Calculated properties

Ag3Sb (Pmmn, #59) was studied in OFR2, where its formation energy equals 0.05 eV/atom. Experimentally, it has a formation enthalpy of 1.13 kJ/mol (powder, EMF of galvanic cells).
Within DFT (r2SCAN), NpRu2Si2 (I4/mmm, #139) is found to have a formation energy of -0.86 eV/atom.